[DFT-HSE06] InGa3P2As2 [Pm]: calculated energy band gap = 1.11 eV
[DFT-r2SCAN] magnesium orthosilicate (Mg2SiO4) [Fddd]: atomic volume = 10.4 Å^3/atom; vs observed: Mg2SiO4 (Pnma): volume = 10.36 Å³/atom (295 K, diffraction)
[DFT-r2SCAN] SrCl4 [P-1]: directionally averaged hole effective mass (harmonic mean) = 2.253 m₀
[DFT-PBEsol] CuGa3Sb2Te2 [P-4m2] (remark: without LO-TO splitting): maximum zone-center phonon frequency (no LO-TO splitting) = 225 cm^-1